Calculated properties

When Mo (Im-3m) is measured, the volume is 15.57 Å³/atom (diffraction).
Task: estimate the MACE-MPA-0 (machine-learned potential) result for hexagonal close-packed Mo.
Answer: atomic volume 16.2 A^3/atom

Task: estimate the DFT-r2SCAN result for Ta3Pb (I-42m).
Answer: atomic volume 20.0 A^3/atom